First-principles data

## rhombohedral cadmium monosulfide (CdS) (R3m), (10-14) surface plane, S-terminated, with Cd beneath, from the bulk band edges
HSE06 results
IP: 6.33 eV
expt.: CdS (P63mc): ionisation energy 7.26 eV (photoemission)

## orthorhombic ordered Cd0.75Zn0.25O (Pmn21), (110) surface plane, Cd-terminated, with O and Cd beneath, from the bulk band edges
r2SCAN results
IP: 5.64 eV

## C12H16AgBF4N4O2 (P-4), (001) surface, ending in 2 H over 2 H, 2 C, 2 H (out of H2N2), C2O, 2 H, 2 C, 2 N (out of H2N2), 2 F and AgB, from the bulk band edges
r2SCAN+rVV10 results
IP: 4.01 eV

## MgZn2S3 (Imm2), (100) surface, ending in MgZn2S3 over MgZn2S3, from the bulk band edges
HSE06 results
IP: 6.88 eV

## BaCa2(CO3)2F2 (Cmcm), (100) surface, ending in CaO over 2 O, from the bulk band edges
r2SCAN results
IP: 5.53 eV

## clinopyroxene CaMgGe2O6, (110) surface plane, O-terminated, with Mg beneath, from the bulk band edges
r2SCAN results
IP: 7.65 eV

## cubic ordered Cd0.125Zn0.875Se (F-43m), (210) surface plane, terminated by Se (out of 3 Se), with Se beneath, from the bulk band edges
r2SCAN results
IP: 6.37 eV

## rhombohedral HgIn4P4S (R3m), (11-20) surface plane, HgIn4P4S-terminated, with HgIn4P4S beneath, from the bulk band edges
r2SCAN+rVV10 results
IP: 5.49 eV

## monoclinic ordered CuInTe1.5S0.5 (C2), (001) surface plane, terminated by half a plane of Te, with Cu beneath, from the bulk band edges
r2SCAN+rVV10 results
IP: 5.04 eV

## orthorhombic Ca2BN2H (Pnma), (100) surface plane, Ca-terminated, with H beneath, from the bulk band edges
r2SCAN results
IP: 3.58 eV

## rhombohedral Sr3Mn2O8 (R-3m), (01-15) surface plane, O-terminated, with 2 O beneath, from the bulk band edges
HSE06 results
IP: 6.93 eV

## tetragonal ordered Hf0.75Zr0.25O2 (I-42m), (114) surface plane, terminated by half a plane of O, with half a plane of O and HfZr beneath, from the bulk band edges
HSE06 results
IP: 9.03 eV

## monoclinic C16H14CaN2O4 (C2/c), (110) surface plane, terminated by half a plane of H, with H beneath, from the bulk band edges
HSE06 results
IP: 5.88 eV

## hexagonal ordered W0.25Mo0.75S2 (P-6m2), (0001) surface plane, S-terminated, with Mo, S, S, Mo, S, S and W beneath, from the bulk band edges
HSE06 results
IP: 5.63 eV

## TbBi2O4Br (P4/mmm), (001) surface, ending in half a plane of Br over Bi, from the bulk band edges
r2SCAN results
remark: 4f levels left out
IP: 7.02 eV

## cubic barium metastannate (Pm-3m), (100) surface plane, BaO-terminated, with SnO2 beneath, from the bulk band edges
r2SCAN results
IP: 3.99 eV
expt.: BaSnO3 (Pm-3m): ionisation energy 7.01 eV

## RbUO3Cl (P21/m), (101) surface, ending in Cl (out of UCl) over O, U (out of UCl) and O, from the bulk band edges
HSE06 results
IP: 8.45 eV

## BaNb2O6 (C2221), (010) surface, ending in 4 O over 2 O, from the bulk band edges
HSE06 results
IP: 6.99 eV

## ramanite-(Rb) (RbB5O6(OH)4·2H2O), (100) surface plane, H-terminated, with O, O (out of O2H), OH (out of O2H), B, B and O beneath, from the bulk band edges
HSE06 results
IP: 8.54 eV

## tetragonal Zr3SiO8 (I-42m), (001) surface plane, terminated by 2 O, with 2 Zr beneath, from the bulk band edges
HSE06 results
IP: 8.74 eV

## trigonal Ba3Sc2WO9 (P-3m1), (10-11) surface plane, ScO2-terminated, with BaO beneath, from the bulk band edges
r2SCAN results
IP: 4.36 eV

## scheelite-type zirconium(IV) silicate, (110) surface plane, terminated by 2 O, with ZrSi beneath, from the bulk band edges
r2SCAN results
IP: 7.73 eV

## monoclinic CdSbS2Br (C2/m), (100) surface plane, Sb-terminated, with S beneath, from the bulk band edges
HSE06 results
IP: 5.88 eV

## C5H6O6U (P21/c), (010) surface, ending in H over H, H, HC (out of H3C), O, O (out of CO), half a plane of C, half a plane of C, half a plane of C, C (out of CO), 2 H (out of H3C), 2 O and O, from the bulk band edges
r2SCAN+rVV10 results
IP: 7.22 eV

## monoclinic Li2CoGeS4 (Pc), (011) surface plane, terminated by half a plane of Li, with S beneath, from the bulk band edges
r2SCAN results
IP: 5.91 eV

## Zn3(BO3)2 (P-1), (110) surface, ending in ZnO over Zn2O3, from the bulk band edges
HSE06 results
IP: 8.01 eV

## DyAl3Cl12 (P3112), (10-10) surface, ending in 2 Cl over 2 Cl (out of DyCl2), 2 Al, 2 Cl, 2 Cl, 2 Cl and Dy2Cl6, from the bulk band edges
r2SCAN+rVV10 results
remark: 4f levels left out
IP: 8.70 eV

## monoclinic lanthanum diselenide (LaSe2) (P21/c), (10-1) surface plane, La-terminated, with Se beneath, from the bulk band edges
r2SCAN+rVV10 results
IP: 4.39 eV

## CdI2-type vanadium(II) iodide, (01-13) surface plane, I-terminated, with V beneath, from the bulk band edges
HSE06 results
IP: 5.99 eV

## rutile NiF2 (P42/mnm), (101) surface, ending in F over Ni, from the bulk band edges
r2SCAN+U results
IP: 8.17 eV

## orthorhombic ZnGaAlO4 (Imma), (001) surface plane, terminated by half a plane of Zn, with Al2O4 beneath, from the bulk band edges
r2SCAN results
IP: 6.78 eV

## tetragonal Ca3Mn2Si3O12 (I41/a), (110) surface plane, terminated by half a plane of O, with Mn4O4 beneath, from the bulk band edges
r2SCAN+U results
IP: 5.86 eV